First-principles data

Calculations on Tl₃SbS₄ (I4̄3m, No. 217) with r2SCAN+rVV10 yield a static dielectric constant κ of 16.8.
With r2SCAN meta-GGA, we obtain for CsV3O6(TeO3)2 (P63) a static dielectric constant κ of 12.7.
With r2SCAN+rVV10, we obtain for SbBr₃ (R3̄, No. 148) a static dielectric constant κ of 9.8. Experiment gives SbBr3 (phase not stated) a static permittivity of 5.05 (293 K, at 375 MHz).
With r2SCAN meta-GGA, we obtain for monazite-type LaAsO₄ a static dielectric constant κ of 13.3.
Calculations on PdAl2S4 (I4/m) with r2SCAN+rVV10 yield a static dielectric constant κ of 8.6.
Calculations on beta-SbO2 (C2/c) with r2SCAN+rVV10 yield a static dielectric constant κ of 19.5. In the lab, SbO2 (Pna21) shows a static permittivity of 10.1 (at about 2 MHz).
Calculations on ZrNaRbSe₃ (C2/c, No. 15) with r2SCAN+rVV10 yield a static dielectric constant κ of 10.7.
With r2SCAN+rVV10, we obtain for Al₂LiSe₃I (Cm, No. 8) a static dielectric constant κ of 6.9.
Calculations on AlNaP₂O₇ (P2₁/c, No. 14) with r2SCAN+rVV10 yield a static dielectric constant κ of 9.0.
Calculations on Au₂NaK₃P₂ (Pm, No. 6) with r2SCAN+rVV10 yield a static dielectric constant κ of 13.8.
With r2SCAN meta-GGA, we obtain for SnMg₂Se₄ (Pnma, No. 62) a static dielectric constant κ of 11.4.
Calculations on K2PbO3 (Cmc21) with r2SCAN meta-GGA yield a static dielectric constant κ of 8.5.
With r2SCAN meta-GGA, we obtain for PbCs₂F₄ (Aea2, No. 41) a static dielectric constant κ of 10.2.
Calculations on HgSrAs₂O₇ (P1̄, No. 2) with r2SCAN meta-GGA yield a static dielectric constant κ of 10.9.
With r2SCAN meta-GGA, we obtain for CsSbF₆ (R3̄, No. 148) a static dielectric constant κ of 4.7.
With r2SCAN meta-GGA, we obtain for ZrVO₇P (R3̄, No. 148) a static dielectric constant κ of 12.3.
Calculations on Na2AlBS4 (I-4) with r2SCAN+rVV10 yield a static dielectric constant κ of 9.0.
Calculations on TiPaAlO₆ (P312, No. 149) with r2SCAN meta-GGA yield a static dielectric constant κ of 31.8.
With r2SCAN meta-GGA, we obtain for BaNb2O6 (P4) a static dielectric constant κ of 158.7. As measured, BaNb2O6 (orthorhombic) has a static permittivity of 30 (ceramic, at microwave frequency).
With r2SCAN+rVV10, we obtain for TaIrBa₂O₆ (Fm3̄m, No. 225) a static dielectric constant κ of 18.4.
Calculations on CsRbB₂F₈ (R3̄m, No. 166) with r2SCAN meta-GGA yield a static dielectric constant κ of 4.7.
With r2SCAN meta-GGA, we obtain for zinc-blende GeC (F-43m) a static dielectric constant κ of 10.5.
Calculations on SrBa₂I₆ (Immm, No. 71) with r2SCAN+rVV10 yield a static dielectric constant κ of 8.2.
Calculations on GaAcO₃ (R3̄c, No. 167) with r2SCAN meta-GGA yield a static dielectric constant κ of 29.7.
With r2SCAN meta-GGA, we obtain for LuHfO3F (P-1) a static dielectric constant κ of 13.5.
Calculations on Nd₃LiSiSe₄S₃ (P6₃, No. 173) with r2SCAN+rVV10 yield a static dielectric constant κ of 15.2.
Calculations on SbTeI (Pnma, No. 62) with r2SCAN+rVV10 yield a static dielectric constant κ of 40.4.
Calculations on Pb3Te2I2 (C2/m) with r2SCAN+rVV10 yield a static dielectric constant κ of 46.1.
With r2SCAN meta-GGA, we obtain for CaTa4O11 (P6322) a static dielectric constant κ of 37.6. In experiments on CaTa4O11 (P6322), the static permittivity is 52.3 (along c, LCR meter).
With r2SCAN meta-GGA, we obtain for Na3LuF6 (R3) a static dielectric constant κ of 5.2.
Calculations on AsTeI (C2/m) with r2SCAN+rVV10 yield a static dielectric constant κ of 68.6.
Calculations on alpha-TaBiO₄ with r2SCAN meta-GGA yield a static dielectric constant κ of 57.5. Experiment gives TaBiO4 (phase not stated) a static permittivity of 43.5 (ceramic, microwave frequency).